DFT results

Q: What does HSE06@PBE give for barium hafnium zirconium oxide (Ba2HfZrO6) (P4/mmm, #123) ([001] axis strained uniaxially by +0.75%)?
A: The computed smallest direct gap is 5.386 eV.

Q: What does PBE+D3(BJ) give for AsNbO4 (Pmn2_1, #31) ([001] axis strained uniaxially by +2.4%)?
A: The computed smallest direct gap is 2.687 eV.

Task: estimate the DFT (PBE) result for sodium niobium oxide (NaNbO3) (R3m, #160).
Answer: computed smallest direct gap 3.452 eV
Experimentally, NaNbO3 (Pbcm) has a smallest direct gap of 4.45 eV (295 K, spectroscopic ellipsometry).

Task: estimate the WC result for aluminum gallium antimonide (AlGa2Sb3) (Imm2, #44) (under an applied pressure of 8 GPa).
Answer: computed smallest direct gap 1.198 eV

Task: estimate the DFT (PBE) result for ZnP2O6 (C2/c) (+6.75% shear strain between [001] and [010]).
Answer: computed smallest direct gap 4.669 eV

Q: What does GW (G₀W₀@PBE) give for SrCaO2 (P4/mmm)?
A: The computed smallest direct gap is 5.349 eV.

Task: estimate the DFT (PBE) result for lead zirconium titanium oxide (Pb3ZrTi2O9) (Cmmm, #65).
Answer: computed smallest direct gap 2.021 eV

Task: estimate the rSCAN result for lead cadmium telluride (PbCdTe2) (P3m1, #156).
Answer: computed smallest direct gap 1.592 eV

Task: estimate the GW (G₀W₀@PBE) result for HfPtS2Se2 (Pm, #6) ([010], [100] shear strain component = +2.25%).
Answer: computed smallest direct gap 1.391 eV

Q: What does GW (G₀W₀@PBE) give for titanium oxide (TiO2) (Fd-3m, #227) ([001] axis strained uniaxially by -1.6%)?
A: The computed smallest direct gap is 5.353 eV.
Measurements on unstrained TiO2 (anatase, I41/amd) find a smallest direct gap of 3.5 eV.

Q: What does WC give for Pb2Hg2SeTe3 (Pm, #6)?
A: The computed smallest direct gap is 0.260 eV.

Q: What does MS2 give for SnF2 (Fm-3m)?
A: The computed smallest direct gap is 3.322 eV.

Q: What does DFT (PBE) give for BaSrTi2O6 (Amm2) (+1.5% biaxial strain in the (001) plane)?
A: The computed smallest direct gap is 1.992 eV.
In the lab, BaSrTi2O6 (alloy, Pm-3m) shows a smallest direct gap of 3.96 eV (film, optical transmittance).

Q: What does PBEsol0 give for strontium zirconium tin oxide (Sr2ZrSnO6) (I4/m, #87)?
A: The computed smallest direct gap is 6.237 eV.

Task: estimate the r2SCAN meta-GGA result for magnesium cadmium zinc oxide (Mg3Cd3Zn2O8) (Pmm2, #25) ((001) plane strained biaxially by +3%).
Answer: computed smallest direct gap 1.539 eV

Task: estimate the GLLB-SC result for GeSi3O8 (Cmmm) (+1% biaxial strain in the (001) plane).
Answer: computed smallest direct gap 6.284 eV